DFT results

We ran r²SCAN on orthorhombic ScVSi4 [F222] (remark: doubtful: it includes the strain energy of another functional's geometry) and found that its formation energy from the elements is -0.32 eV per atom. We ran PBE on the (110) face of cubic MoRu [Pm-3m] (8.8 Å slab) (remark: doubtful: the cells may differ in a second way, such as a distortion that only some of them made, so their differences needn't come from the stated change) and found that its mean density of states in a window of roughly ±0.2 eV centred on EF is 1.176 states/eV per atom. We ran PET-OMat-S (machine-learned potential) on rhombohedral Si5Ge3Sn2 [R3m] and found that its modulus of rigidity (Hill average) is 39.49 GPa, its aggregate Young's modulus Y (VRH) is 97.61 GPa, its elastic constant C11 is 118.0 GPa, its elastic constant C12 is 33.05 GPa, its elastic constant C13 is 30.47 GPa and its elastic constant C33 is 130.7 GPa. We ran rSCAN on the (100) face of beta-BaCu2S2 (3.9 Å slab) (remark: doubtful: it includes the strain energy of another functional's geometry) and found that its surface formation energy is 0.60 J/m^2. When the neutral N_i defect in cubic IrSi2 [Fm-3m] (simulation box of 48 atoms) is calculated with r²SCAN, the maximum host-atom displacement is 0.593 angstrom. We ran PET-OMat-S (machine-learned potential) on hexagonal FeCoP [P-62m] and found that its elastic constant C44 is 107.0 GPa, its frequency of the highest optical mode at Γ in the computed cell is 433.5 cm-1, its Hill-averaged Poisson ratio is 0.291, its longitudinal acoustic velocity (polycrystalline average) is 6.910 km s⁻¹, its transverse wave speed cT in a polycrystalline solid is 3.752 km s⁻¹ and its Debye temperature derived from elastic moduli is 561.6 K. We ran HSE06@PBE on a (11-20)-oriented film of cesium hexafluorobismuthate (CsBiF6) (about 8 Å thick, with bromine in place of the outermost fluorine) and found that its calculated Eg (direct) is 3.119 eV. We ran PBEsol on a neutral Sn interstitial in Pb2TiSnO6 [I4mm] (30-atom cell, from the pure elements) and found that its E_f is 7.06 eV. When the neutral V_Si defect (site 6 of 8) in monoclinic Ge3Si4 [Cm] (Si-rich environment, 42 atoms per supercell) is calculated with LDA, the E_f is 3.04 eV. We ran LDA on rocksalt scandium nitride [Fm-3m] and found that its atomic volume is 10.9 A^3/atom. When it is measured, the volume is 10.94 Å³/atom (diffraction). We ran PBE on the (11-20) face of wurtzite indium antimonide (9.4 Å slab) and found that its electron affinity (EA) is 3.84 eV. Experimentally, InSb (phase not stated) has an electron affinity of 4.59 eV (77 K). We ran revPBE+D3(BJ) on the (10-10) face of wurtzite indium phosphide (3.6 Å slab) and found that its ionization potential (IP) is 5.18 eV. Measurements on InP (F-43m) find an ionisation energy of 5.75 eV. We ran PBEsol on the Li_Zn defect (site 1 of 5) in monoclinic MgZn5O6 [Cm] (1 in every 15 substituted) and found that its ΔE_sub is 0.58 eV. When a sheet of TiCrTe4 [C2/m] (2 layers) is calculated with rev-vdW-DF2, the mean nearest-neighbour distance is 2.712 angstrom, the z_max − z_min of the atomic positions is 10.15 angstrom and the average interlayer spacing is 6.656 angstrom. We ran r²SCAN on the (111) surface of AuCu3-type YSn3 [Pm-3m] (10.7 Å film) and found that its mean nearest-neighbour distance is 3.149 angstrom, its slab thickness d between the centres of the outermost atoms is 8.231 angstrom and its shortest interatomic distance d_min is 3.105 angstrom. We ran GFN1-xTB (tight binding) on Al3Ga3AsP5 [Cm] and found that its atomic volume is 22.0 A^3/atom. We ran r²SCAN on rhombohedral InGaBi2 [R-3m] and found that its mean density of states in a window of roughly ±0.2 eV centred on EF is 0.595 states/eV per atom and its average band velocity magnitude at EF is 9.425 10⁵ m/s. When the (10-11) face of tistarite (titanium(III) oxide) (8.3 Å slab) is calculated with PBE, the mean density of states in a window of roughly ±0.2 eV centred on EF is 0.484 states/eV per atom. We ran r²SCAN on the neutral V_O defect (site 1 of 6) in monoclinic tungsten(VI) oxide [P21/c] (simulation box of 32 atoms) and found that its calculated max. energy gap near EF is 1.025 eV and its calculated energy gap between occupied and unoccupied states is 0.000 eV. Experiment gives undoped WO3 (P21/c) a band gap of 2.7 eV (indirect). When a neutral C vacancy in Zr2CN [Pmmm] (under +3% of biaxial strain in the (100) plane ({110} on the underlying cubic axes), 32-atom cell) is calculated with PBEsol, the average outward displacement of the defect's nearest neighbors is 0.098 angstrom and the maximum host-atom displacement is 0.125 angstrom. We ran AM05 on monoclinic InGa2Al2SbAs4 [Cm] (remark: doubtful: the gap is so narrow that the bands may be inverted) and found that its mh* (harmonic average over directions) is 0.068 m₀. When the Ag_Ge defect in alpha-PbO2-type germania (doped with 25% silver) is calculated with r2SCAN+rVV10, the cell spin magnetic moment is 1 Bohr magnetons and the largest local magnetic moment (spin contribution) is 0.359 Bohr magnetons. When the (001) face of monoclinic LiScTe4 [P21/c] (3.5 Å slab) is calculated with PBEsol, the surface formation energy is 0.40 J/m^2. When the (001) face of α-iron (9.9 Å slab) is calculated with PBE, the mean nearest-neighbour distance is 2.449 angstrom, the slab thickness d between the centres of the outermost atoms is 8.573 angstrom and the shortest interatomic distance d_min is 2.438 angstrom. We ran HSE06 on a 2D form of monoclinic BiSbSeTe2 [P21/m] (1-layer slab) and found that its calculated electronic band gap is 1.19 eV. When rhombohedral cadmium metastannate (CdSnO3) [R32] is calculated with PBE (remark: doubtful), the mh* (harmonic average over directions) is 1.758 m₀. When rhombohedral TiHfCN [R3m] is calculated with r²SCAN, the mean density of states in a window of roughly ±0.4 eV centred on EF is 0.276 states/eV per atom. When the (100) face of orthorhombic Fe3Co2Pd [Cmmm] (8.0 Å slab) is calculated with PBE, the magnetic moment per atom is 2.12 μB/atom. When the (111) face of cubic barium chloride [Fm-3m] (8.4 Å slab) is calculated with PBEsol, the ionization potential (IP) is 7.09 eV. When a sheet of NiO8ICl [R3] (2 layers) is calculated with rVV10, the magnetic moment per atom is 0.18 μB/atom. When rhombohedral Li2TaNbO6 [R-3] is calculated with SevenNet-l3i5 (machine-learned potential), the atomic volume is 11.0 A^3/atom. We ran SevenNet-l3i5 (machine-learned potential) on O'3-NaNiO2 [C2/m] and found that its atomic volume is 10.2 A^3/atom. Experimentally, it has a volume of 9.98 Å³/atom (diffraction).